corundum-type Mg4Ta2O9 in P-3c1
functional: PBE0
heat of formation: -2.95 eV/atom

orthorhombic EuGa2Se4 (europium gallium selenide) in Fddd
functional: r2SCAN+D4
heat of formation: -1.21 eV/atom

rhombohedral CrF3 (chromium fluoride) in R-3c
functional: revTPSS
heat of formation: -2.64 eV/atom
observed: formation enthalpy -265.2 kcal/mol (298 K)

Ba3NiSb2O9 in P63mc
functional: DFT-LDA
heat of formation: -2.29 eV/atom

cubic Y2O3 in Ia-3
functional: revPBE
heat of formation: -3.42 eV/atom
observed: formation enthalpy -1878.2 kJ/mol (C-type, 298 K)

orthorhombic Ge3 Na1 P3 in Pmc21
functional: vdW-DF2
heat of formation: -0.22 eV/atom

orthorhombic K2CrO4 (potassium chromium oxide) in Pnma
functional: GGA-PBE
heat of formation: -2.04 eV/atom
observed: formation enthalpy -1382.8 kJ/mol (298 K)

CaMg2Bi2 in P-3m1
functional: revPBE
heat of formation: -0.55 eV/atom

B2 ScAu
functional: B3LYP
heat of formation: -0.90 eV/atom
observed: formation enthalpy -152 kJ/mol

tetragonal Nb5Ge3 (niobium germanide) in I4/mcm
functional: optB86b-vdW
heat of formation: -0.51 eV/atom

cubic N2 O6 Sr1 in Pa-3
functional: optB88-vdW
heat of formation: -1.24 eV/atom
observed: formation enthalpy -233.8 kcal/mol, or -1.1265 eV/atom (298 K)

C15 PrPt2
functional: GGA-PBEsol
heat of formation: -1.03 eV/atom